Compound & Symmetry & Case & Theory & Remark & Theoretical E_g (direct) [eV] & lab value \\
\hline
CsCdInTe3 & C2/c & - & r2SCAN0 & - & 2.99 & band gap 1.78 eV (monoclinic) \\
cesium copper iodide Cs3Cu2I5 & Pnma, no. 62 & - & r2SCAN+rVV10 & - & 2.95 & band gap 3.8 eV (single crystal) \\
rutile zinc(II) fluoride & P4_2/mnm, no. 136 & - & PBE0 & - & 6.91 & band gap 7.0 eV \\
gallium bromide & P2_1/c, no. 14 & - & BEEF-vdW & - & 3.15 & - \\
cesium yttrium zinc selenide CsYZnSe3 & Cmcm, no. 63 & - & SCAN & - & 2.61 & band gap 2.29 eV (orthorhombic, single crystal, (001) face) \\
KI & Fm-3m & on the r2SCAN+rVV10 structure & HISS & - & 5.43 & band gap 6.2 eV (rocksalt) \\
MgO5Te2 & Pbcn, no. 60 & - & PBE0 & - & 4.11 & - \\
farringtonite (magnesium orthophosphate) & - & - & HSE06 & - & 7.11 & - \\
BaI4O12Pd & P1, no. 1 & - & RPBE & it relaxed far from the starting structure & 1.87 & band gap 1.97 eV (UV-vis diffuse reflectance) \\
barium gallium tin selenide Ba4Ga4SnSe12 & P-42_1c, no. 114 & after r2SCAN+rVV10 structural relaxation & HISS & - & 2.82 & band gap 2.16 eV (tetragonal) \\
thallium tetrathiophosphate & Pnma, no. 62 & - & HSE06+D3 & - & 2.54 & band gap 2.2 eV (from P K emission and absorption edges, error 0.3 eV, X-ray emission and absorption) \\
inverse spinel magnesium thioindate & Imma, no. 74 & - & revPBE+D3 & - & 1.22 & - \\
monoclinic zinc diarsenide & - & geometry optimized with r2SCAN & HISS & - & 1.17 & band gap 0.92 eV \\
α-Cd3P2 & P42/nmc & on the r2SCAN structure & B3LYP & - & 0.92 & band gap 0.56 eV (tetragonal, low temperature, from Kane-model analysis, optical measurements) \\
CaFeO6Si2 & C2/c, no. 15 & - & vdW-DF2 & - & 0.13 & - \\
nickel hexathiohypodiphosphate & C2/m, no. 12 & after r2SCAN+rVV10 structural relaxation & LC-ωPBE & - & 7.85 & optical gap 1.6 eV (monoclinic) \\
wurtzite magnesium telluride & P6_3mc, no. 186 & after r2SCAN+rVV10 structural relaxation & LC-ωPBE & - & 7.91 & band gap 3.49 eV (β, wurtzite, direct) \\
europium diselenide & I4/mcm, no. 140 & - & HSE06 & - & 1.57 & - \\
alpha-dysprosium sesquisulfide & - & - & HSE06 & 4f levels left out & 1.51 & band gap 1.77 eV (orthorhombic) \\
δ-AsNaSe2 & - & - & B3LYP & - & 2.26 & AsNaSe2 (Pc): band gap 1.75 eV (powder, optical absorption edge) \\
CaCuO7P2 & P2_1/c, no. 14 & - & B3LYP & - & 4.08 & - \\
PRbSe6 & Pca2_1, no. 29 & after r2SCAN+rVV10 structural relaxation & an optimally tuned hybrid with spin-orbit coupling & - & 3.09 & - \\
dineodymium tritelluride & Pnma, no. 62 & - & BLYP & 4f levels left out & 0.27 & Nd2Te3 (Th3P4 type, I-43d): band gap 0.6 eV \\
calcium diiodide & P-3m1, no. 164 & after r2SCAN+rVV10 structural relaxation & B3LYP & it relaxed far from the starting structure & 5.61 & - \\
lanthanum orthoferrite (LaFeO3) & - & - & HSEsol & - & 3.54 & - \\
LiGaSe2 & Pna21 & on the r2SCAN structure & QSGW with the vertex & - & 3.97 & band gap 3.3 eV (powder, diffuse reflectance) \\
CdCl2 & R-3m & - & HSE06 & - & 5.15 & band gap 6.4 eV (single crystal, near-normal-incidence reflectance) \\
MoO7SeZn2 & P2_1, no. 4 & - & PBEsol & - & 3.69 & - \\
cesium yttrium mercury selenide CsYHgSe3 & Cmcm, no. 63 & after r2SCAN+rVV10 structural relaxation & r2SCANh & - & 2.42 & band gap 2.54 eV (single crystal, (001) face, single-crystal optical absorption) \\
KAsSe2 & Cc & on the r2SCAN+rVV10 structure & G0W0@r2SCAN & - & 2.97 & - \\
thallium cadmium iodide Tl4CdI6 & P4/mnc, no. 128 & after r2SCAN+rVV10 structural relaxation & G0W0@PBE & - & 3.03 & band gap 2.8 eV \\
Fe2BP3O12 & P63/m & on the r2SCAN+U structure & CAM-B3LYP & - & 7.35 & - \\